Computed values

DFT-PBE predicts that the (010) surface plane of FeCo (space group Cmmm, orthorhombic) (slab thickness = 10.0 Å) has a calculated bandgap of 0.00 eV. As measured, bulk FeCo (phase not stated) has a band gap of 0 eV (metallic, no gap).
DFT-PBE predicts that the (111) surface plane of Cu2Ni (space group Fm-3m, cubic) (slab thickness = 9.5 Å) has a WF of 5.07 eV.
DFT-PBE predicts that the (100) surface of Cd2ZnTe3 (space group I-4m2) (4.6 Å film) has a surface formation energy of 0.17 J m⁻².
DFT-PBE gives PbSnPCl (space group P2/m, monoclinic) a bulk modulus B0 of 41 GPa.
DFT (LDA) predicts that a two-dimensional structure of BN (space group P-6m2, hexagonal) (2-layer slab) (remark: doubtful) has an electron affinity of 1.82 eV. Measurements on BN (cubic, F-43m) find an electron affinity of -0.3 eV.
DFT-PBEsol predicts that a neutral yttrium vacancy (site 1 of 2) in a sheet of Y2C2IBr (24 atoms per supercell) (remark: doubtful) has a WF of 4.30 eV.
PW91 predicts that Cd6SeS2Te3 (space group P31m) (remark: doubtful: it includes the strain energy of another functional's geometry) has a formation energy per atom of -0.51 eV per atom.
WC gives Co2BaAs2 (space group I4/mmm, tetragonal) a density of states N(E) averaged over approximately EF ± 0.2 eV of 0.871 states/eV per atom, a degree of spin polarisation around EF of 26.71 % and a maximum spin magnetic moment on a single atom of 0.335 μ_B.
DFT-PBE gives the (110) surface plane of zincblende MgTe (slab thickness = 4.6 Å) a surface formation energy of 0.27 J m⁻².
DFT-PBEsol gives a neutral B interstitial in B20 CoSi (space group P213) (32-atom cell) (remark: doubtful) a total magnetic moment per cell of 0.386 μ_B and a maximum spin magnetic moment on a single atom of 0.052 μ_B.
DFT-PBEsol predicts that indium at the silicon position in Ni2YSi2 (space group I4/mmm, tetragonal) (substituted fraction x = 1/10) has a substitution energy of 1.85 eV.
DFT-PBEsol gives phosphorus at the silicon position in 2H-SiC (space group P63mc, hexagonal) (with 12.5% phosphorus) a calculated width of the largest electronic gap close to EF of 2.077 eV and a calculated ε(lowest unoccupied) − ε(highest occupied) of 0.000 eV. Experiment gives undoped SiC (2H, P63mc) a band gap of 3.3 eV.
SevenNet-0 (machine-learned potential) predicts that a neutral oxygen self-interstitial in SiCO4 (space group C2221, orthorhombic) (supercell size: 24 atoms, reference: pure elements) has a formation enthalpy of 2.07 eV.
DFT-PBE predicts that a (010) film of Ga3Sn (about 8 Å thick (on the ordered crystal's own axes)) has an a of 4.575 Å, a b lattice parameter of 7.746 Å, an average distance from each atom to its closest neighbor of 2.607 Å and a thickness t measured between outermost atomic centres of 5.188 Å.
DFT-PBE predicts that a (110)-oriented slab of HgTe (thickness: approx. 12 Å) has an electron affinity of 4.27 eV.
DFT-PBEsol gives AlTaZrC (space group P-6m2, hexagonal) a density of states N(E) averaged over approximately EF ± 0.4 eV of 0.359 states/eV per atom.
PET-OMat-S (machine-learned potential) predicts that Ag2As2S3Te2Se (space group Cm, monoclinic) has a formation energy per atom of 0.02 eV per atom.
rev-vdW-DF2 predicts that a two-dimensional structure of 2H-WS2 (space group P63/mmc, hexagonal) (1-layer slab) has an ionization potential of 5.91 eV. Experimentally, WS2 (R3m) has an ionisation energy of 5.74 eV (film, 1 layer).
GFN1-xTB (tight binding) predicts that Ni2IrCoSi4 (space group P21/m, monoclinic) (remark: doubtful: it relaxed to a cell whose proportions differ from the given one's by over 8%) has an elastic Debye temperature θD of 369.2 K.
DFT (LDA) predicts that AlB3N4 (space group P-43m, cubic) has an atomic volume of 6.8 Å^3/atom.
DFT-PBEsol gives the (10-10) surface plane of Al3Ba3SiGe2 (space group R32, rhombohedral) (slab thickness = 6.6 Å) a WF of 2.81 eV.
DFT-PBE predicts that rhombohedral GeSe has an effective mass of electrons of 0.48 m_e.
DFT-PBEsol gives the (11-20) surface plane of AgCuBr2 (space group R3m, rhombohedral) (slab thickness = 4.1 Å) an ionization potential of 5.01 eV.
DFT-PBEsol predicts that the (001) surface plane of ordered Ge0.25Si0.75 (space group P2/m, monoclinic) (6.7 Å layer with hydrogen surface passivation) has a calculated bandgap of 0.96 eV.